{"compound": "TiTa3C4", "space_group": "Pmmm", "method": "PBEsol+DMFT", "maximum long-time d-shell magnetic moment in the paramagnetic phase [μ_B]": 0.026, "largest instantaneous d-shell magnetic moment [μ_B]": 1.512, "QP mass enhancement": 1.024}
{"compound": "ordered PtGeTe0.5S0.5", "space_group": "P21", "method": "PET-OMAD-S (machine-learned potential)", "cell volume per atom [Å³/atom]": 18.8}
{"compound": "Ag2Ba2SeTeF2", "space_group": "P4mm", "system": "under biaxial strain of -1.5% in the (100) plane", "method": "r2SCAN", "remark": "without LO-TO splitting", "highest phonon wavenumber at q = 0 (without LO–TO splitting) [cm⁻¹]": 260}
{"compound": "LiO (lithium peroxide)", "space_group": "P-62m", "experiment": "LiO (P63/mmc): optical gap 3.0 eV (powder, 295 K, UV/Vis diffuse reflectance)", "method": "PBEsol0", "theoretical energy band gap [eV]": 4.80}